Simulation summary

NbZrCrN3 (I4mm), +0.5% biaxial strain in the (001) plane | PBE | calculated band gap: 0.00 eV
PdAu6CuIn2 (P3m1) | PBE (remark: doubtful) | density of electronic states g(E) within roughly 0.2 eV on either side of the Fermi level: 0.351 states/eV per atom
NiAs-type MoN (P63/mmc), +2.25% biaxial strain in the (0001) plane, other dimensions held | PBEsol | avg. NN distance r_NN: 2.185 Å | shortest bond length from N to its first coordination sphere: 2.185 Å | longest N bond length in the first coordination shell: 2.185 Å
CdSnO2 (I4mm) | PBEsol | elastic constant C33: 166.5 GPa | elastic constant C44: 19.83 GPa | Voigt-Reuss-Hill Poisson ratio ν_VRH: 0.384
CuGe2HfO5 (P3m1) | rVV10 | formation energy: -1.67 eV per atom
B2 CdAg | r²SCAN | volume per atom: 18.7 Å3/atom [measured: volume 18.46 Å³/atom (diffraction)]
moissanite-6H (carborundum), -2% biaxial strain in the (0001) plane | Tersoff (force field) | volume per atom: 10.0 Å3/atom [measured: unstrained SiC (6-layer polytype, P63mc): volume 10.36 Å³/atom (diffraction)]
Ge2Si (P3m1) | r2SCAN+rVV10 | volume per atom: 21.6 Å3/atom
ScCdInO4 (R3m), at 6 GPa | PBE | calculated min. direct gap: 1.349 eV
In3CrMn2O9 (Cmcm) | PBE+U | a: 10.29 Å | lattice parameter b: 5.935 Å | c lattice constant: 12.11 Å
WMoSi4 (P2) | PET-OMat-S (machine-learned potential) (remark: without LO-TO splitting) | highest Γ-point phonon frequency: 432 cm^-1
Bi2Sr2CaCu2O8 (I4/mmm), at 1.5 GPa | PBE+D3(BJ) | a: 3.711 Å | c lattice constant: 30.67 Å | density ρ: 6.985 g/cm^3 | avg. NN distance r_NN: 2.149 Å | shortest bond length from Bi to its first coordination sphere: 2.055 Å | longest Bi bond length in the first coordination shell: 2.055 Å [measured: Bi2Sr2CaCu2O8 (2212, I4/mmm) at ambient pressure: density 6.4 g/cm³; Bi2Sr2CaCu2O8 (I4/mmm) at ambient pressure: a = 3.825, c = 30.82 Å (powder X-ray diffraction)]
AlBNP (P3m1) | PBEsol | G_Hill: 114.8 GPa | Young's modulus E in the Hill approximation: 281.5 GPa | elastic constant C11: 369.5 GPa | elastic constant C12: 85.23 GPa | elastic constant C13: 60.30 GPa
FePdB2 (I-4m2) | PBE | magnetic moment per atom: 0.21 Bohr magnetons per atom
TaNbAl6 (Cmmm), -1.5% biaxial strain in the (010) plane | LAK | density of electronic states g(E) within roughly 0.2 eV on either side of the Fermi level: 0.115 states/eV per atom
Ge3SSe2 (P-3m1) | PBE | bulk modulus K: 60 GPa